Calculated properties

Sc4AlN5 (R-3m), -1.5% uniaxial strain along [11-20] / PBE / calculated bandgap energy: 0.17 eV
MoSTe (P3m1), under biaxial strain of +2% in the (0001) plane / r2SCAN+rVV10 / calculated bandgap energy: 0.00 eV
Al5GaP5Sb (Cm), using the GaAl5P5As cell parameters / HSE06@PBE / calculated bandgap energy: 1.27 eV
CdHgS2 (P63mc), using the HgZnS2 cell parameters / HSE06@PBE / calculated bandgap energy: 1.36 eV
Pt2GaBi (Pmmn), -2% biaxial strain in the (001) plane / rev-vdW-DF2 / calculated bandgap energy: 0.00 eV
VTaO5 (Pm), P = 6 GPa / PBE / calculated bandgap energy: 0.97 eV
GeBi2Sb2Te7 (P3m1), under biaxial strain of -2.4% in the (0001) plane / PBE0@PBE / calculated bandgap energy: 0.97 eV
AlScIn2N4 (P3m1) / PBEsol / calculated bandgap energy: 0.95 eV
Na2Sb2O3Se (Imm2) / mBJ / calculated bandgap energy: 1.59 eV
FeBi2ScO6 (R3), under biaxial strain of +0.5% in the (0001) plane / PBE / calculated bandgap energy: 1.04 eV
Li2ScTaSe4 (P2/m) / PBEsol / calculated bandgap energy: 0.00 eV
Zr2SSe3 (P3m1) / vdW-DF-cx / calculated bandgap energy: 0.22 eV
In2Ag2SeTe3 (C2), under biaxial strain of +2.4% in the (001) plane / PBEsol / calculated bandgap energy: 0.00 eV
Pd3Ni5 (I4/mmm), +1% (001) biaxial strain, out-of-plane dimension fixed / PBEsol / calculated bandgap energy: 0.00 eV
PtCu4Al2 (R3m) / LDA / calculated bandgap energy: 0.00 eV
Ga2AlAs2Sb (P3m1) / PBE0+D3(BJ)-ATM / calculated bandgap energy: 1.29 eV
MoSnS4 (P-6m2), P = 1.5 GPa / RPBE / calculated bandgap energy: 0.15 eV
wurtzite AlP / HSE06@PBE / calculated bandgap energy: 2.69 eV; vs experiment: AlP (F-43m): band gap = 2.45 eV (300 K, indirect absorption edge)
Mg2SSe (R3m) / HSE06 / calculated bandgap energy: 3.75 eV
YTaO4 (Cmmm), at 7.5 GPa / PBE0 / calculated bandgap energy: 5.02 eV; vs experiment: YTaO4 (phase not stated) at ambient pressure: optical gap = 5.2 eV (luminescence excitation spectrum)
Pb3Al (P-6m2) / PBE / calculated bandgap energy: 0.00 eV
Ba2TiSnO6 (P4/mmm), on the lattice of Sr2TiSnO6 / LAK / calculated bandgap energy: 2.68 eV
CdBeNI (P3m1), P = 5 GPa / GW (G0W0@PBEsol) / calculated bandgap energy: 1.55 eV
Ag3Au (P63/mmc) / PBE+D3(BJ) / calculated bandgap energy: 0.00 eV
AlCu3 (Pmmn), under biaxial strain of -3% in the (001) plane / r²SCAN / calculated bandgap energy: 0.00 eV
MoWS4 (P-3m1), under biaxial strain of -0.5% in the (0001) plane / HSE06@PBE / calculated bandgap energy: 1.29 eV; vs experiment: unstrained MoWS4 (alloy, P63/mmc): band gap = 1.4 eV (photoluminescence at ambient conditions)
Ni2PtFe (Pmmm), under biaxial strain of -0.8% in the (001) plane / WC / calculated bandgap energy: 0.00 eV
Sn2Cs2Cl3Br3 (P-4m2), [100] axis strained uniaxially by +3.6% / PBE+D3 / calculated bandgap energy: 0.63 eV; vs experiment: unstrained CsSnCl1.5Br1.5 (alloy, Pm-3m): band gap = 2.26 eV (diffuse reflectance)
Zn8Se2Te3S3 (Pm) / HSE06@PBE / calculated bandgap energy: 1.71 eV
Zr2CaSrO6 (P4/mmm) / r²SCAN / calculated bandgap energy: 3.88 eV
MnTe (P63/mmc), under biaxial strain of +2% in the (11-20) plane / WC / calculated bandgap energy: 0.00 eV; vs experiment: MnTe (P63/mmc): band gap = 1.3 eV (roughly, an indirect gap, at liquid-helium temperature, on a bulk sample)
In2Ga6Se5S3 (P3m1), -2.25% biaxial strain in the (0001) plane / PBE+D3(BJ) / calculated bandgap energy: 1.04 eV